hexagonal WC by vdW-DF3-opt2 → longitudinal speed of sound 7.07 km/s, transverse speed of sound 4.29 km/s, Debye temperature 644 K [experiment: longitudinal speed of sound 7.18 km/s (ceramic, 98.5% dense, sound velocity measurement), transverse speed of sound 3980 m/s, Debye temperature 617 K (from elastic constants, per gram-atom of alloy)]
AlB2-type CrB2 by vdW-DF-cx → longitudinal speed of sound 9.88 km/s, transverse speed of sound 6.01 km/s, Debye temperature 1001 K [experiment: Debye temperature 726 K]
Al5Co2 in P63/mmc, #194 by RPBE → longitudinal speed of sound 7.35 km/s, transverse speed of sound 4.36 km/s, Debye temperature 594 K [experiment: Debye temperature 601 K (single crystal, calorimetric, relaxation calorimetry)]
Pt by vdW-DF3-opt2 → longitudinal speed of sound 4.02 km/s, transverse speed of sound 1.62 km/s, Debye temperature 220 K [experiment: longitudinal speed of sound 3.96 km/s (polycrystal, 293 K), transverse speed of sound 1730 m/s (293 K), Debye temperature 234 K (bulk value, not surface)]
beta-FeSe in P4/nmm by rVV10 → longitudinal speed of sound 3.06 km/s, transverse speed of sound 1.88 km/s, Debye temperature 218 K [experiment: Debye temperature 210 K (calorimetric, specific heat)]
Si by r2SCAN → longitudinal speed of sound 9.05 km/s, transverse speed of sound 5.47 km/s, Debye temperature 659 K [experiment: longitudinal speed of sound 8430 m/s, or 8.43 km/s, transverse speed of sound 5.84 km/s (approximate), Debye temperature 649 K (0 K, from elastic constants)]
α-Sb2Te3 by r2SCAN+D3 → longitudinal speed of sound 3.01 km/s, transverse speed of sound 1.78 km/s, Debye temperature 177 K [experiment: longitudinal speed of sound 2900 m/s, or 2.9 km/s (bulk reference value), transverse speed of sound 1.75 km/s (polycrystal, 300 K, resonant ultrasound), Debye temperature 160 K (approximate value)]
MnGa4 in Im-3m by vdW-DF2 → longitudinal speed of sound 4.59 km/s, transverse speed of sound 2.83 km/s, Debye temperature 345 K [experiment: Debye temperature 389 K (cubic PtHg4 type, calorimetric, relaxation calorimetry)]
γ-Si3N4 in Fd-3m by vdW-DF-cx → longitudinal speed of sound 12.7 km/s, transverse speed of sound 7.97 km/s, Debye temperature 1274 K [experiment: longitudinal speed of sound 12.55 km/s (cubic spinel (gamma), ceramic, Brillouin scattering), transverse speed of sound 7.84 km/s (cubic spinel (gamma), ceramic, Brillouin scattering); Si3N4 (phase not stated): Debye temperature 1248 K]
rock-salt CdO by BLYP → longitudinal speed of sound 4.73 km/s, transverse speed of sound 2.33 km/s, Debye temperature 322 K [experiment: Debye temperature 450 K]
α-Ti in P63/mmc by revPBE+D3 → longitudinal speed of sound 6.26 km/s, transverse speed of sound 3.24 km/s, Debye temperature 428 K [experiment: longitudinal speed of sound 6070 m/s (298 K), transverse speed of sound 3125 m/s (298 K), Debye temperature 420 K (compiled low-temperature limit)]
V in Im-3m by r2SCAN+rVV10 → longitudinal speed of sound 6.10 km/s, transverse speed of sound 2.19 km/s, Debye temperature 302 K [experiment: longitudinal speed of sound 6 km/s (polycrystal, 293 K), transverse speed of sound 2774 m/s (293 K), Debye temperature 390 K]
Fe2LuO4 in R-3m, #166 by RPBE → longitudinal speed of sound 5.65 km/s, transverse speed of sound 2.84 km/s, Debye temperature 407 K
filled skutterudite Ru4EuSb12 by RPBE → longitudinal speed of sound 4.26 km/s, transverse speed of sound 2.33 km/s, Debye temperature 263 K [experiment: Debye temperature 262 K (filled skutterudite, single crystal, calorimetric, fitted together with an Einstein mode)]
CdI2-type HfTe2 by r2SCAN+D4 → longitudinal speed of sound 2.55 km/s, transverse speed of sound 1.57 km/s, Debye temperature 154 K
alpha-Al2O3 by r2SCAN+D3 → longitudinal speed of sound 11.0 km/s, transverse speed of sound 6.48 km/s, Debye temperature 1048 K [experiment: longitudinal speed of sound 10.86 km/s (sapphire), transverse speed of sound 6.402 km/s (α-Al2O3, 298 K, Hill average of single-crystal constants, ultrasonic pulse), Debye temperature 1034 K (corundum)]
α-Hf by rev-vdW-DF2 → longitudinal speed of sound 3.71 km/s, transverse speed of sound 2.02 km/s, Debye temperature 239 K [experiment: longitudinal speed of sound 3671 m/s, or 3.671 km/s (hcp, 293 K), transverse speed of sound 2000 m/s, or 2 km/s (hcp), Debye temperature 252 K (hex)]
epsilon-FeSi in P213 by r2SCAN+D3 → longitudinal speed of sound 8.58 km/s, transverse speed of sound 5.15 km/s, Debye temperature 773 K [experiment: Debye temperature 680 K (B20, from elastic constants)]
DyCuGe in P63mc by revPBE → longitudinal speed of sound 4.20 km/s, transverse speed of sound 2.45 km/s, Debye temperature 296 K
LaAu2Ge2 in I4/mmm by revPBE → longitudinal speed of sound 3.45 km/s, transverse speed of sound 1.71 km/s, Debye temperature 203 K
Fe14Y2B in P42/mnm, #136 by revPBE → longitudinal speed of sound 5.73 km/s, transverse speed of sound 3.18 km/s, Debye temperature 441 K [experiment: Debye temperature 429 K (298 K)]
ZrSiS in P4/nmm, #129 by r2SCAN+rVV10 → longitudinal speed of sound 7.36 km/s, transverse speed of sound 4.44 km/s, Debye temperature 567 K
La2O6S in C2/c, #15 by revPBE → longitudinal speed of sound 5.06 km/s, transverse speed of sound 2.49 km/s, Debye temperature 339 K [experiment: Debye temperature 360 K (powder, calorimetric, common value for Y, La and Eu compounds, +/-50 K, heat-pulse calorimetry)]
Rh3Hf in Pm-3m, #221 by revPBE+D3 → longitudinal speed of sound 5.54 km/s, transverse speed of sound 3.12 km/s, Debye temperature 417 K [experiment: Debye temperature 400 K (Cu3Au type, calorimetric, annealed 3 h at 1700 °C, low-temperature specific heat)]
beta-brass (ZnCu) in Pm-3m, #221 by SCAN → longitudinal speed of sound 4.64 km/s, transverse speed of sound 2.10 km/s, Debye temperature 268 K [experiment: Debye temperature 252 K (β' (CsCl type), Debye model fit to second-order Doppler shift, Mössbauer second-order Doppler shift)]
chalcopyrite CdSnAs2 in I-42d by OFR2 → longitudinal speed of sound 4.01 km/s, transverse speed of sound 2.09 km/s, Debye temperature 227 K [experiment: transverse speed of sound 2.06 km/s, Debye temperature 234 K (chalcopyrite, calorimetric, 0 K value, low-temperature specific heat)]
rutile CrO2 in P42/mnm by AM05 → longitudinal speed of sound 9.09 km/s, transverse speed of sound 4.93 km/s, Debye temperature 763 K
Ir3Ge7-type Mo3Sb7 by RPBE → longitudinal speed of sound 4.55 km/s, transverse speed of sound 2.50 km/s, Debye temperature 291 K [experiment: Debye temperature 283 K (polycrystal, calorimetric, relaxation calorimetry)]
BiCuOSe in P4/nmm by PBE → longitudinal speed of sound 3.65 km/s, transverse speed of sound 1.85 km/s, Debye temperature 235 K [experiment: longitudinal speed of sound 3290 m/s (298 K), transverse speed of sound 1900 m/s, or 1.9 km/s, Debye temperature 243 K (from elastic constants)]
perovskite CrSmO3 by PBE → longitudinal speed of sound 6.45 km/s, transverse speed of sound 3.51 km/s, Debye temperature 515 K
alpha-Zr in P63/mmc by rVV10 → longitudinal speed of sound 4.73 km/s, transverse speed of sound 2.36 km/s, Debye temperature 273 K [experiment: longitudinal speed of sound 4.65 km/s (polycrystal, 293 K), transverse speed of sound 2.3 km/s, Debye temperature 290 K (calorimetric, low-temperature limit)]
Sn5Ba in P6/mmm, #191 by MS2 → longitudinal speed of sound 3.08 km/s, transverse speed of sound 1.65 km/s, Debye temperature 175 K [experiment: Debye temperature 182.5 K (hexagonal, AlB2-derived variant, single crystal, calorimetric, relaxation heat capacity)]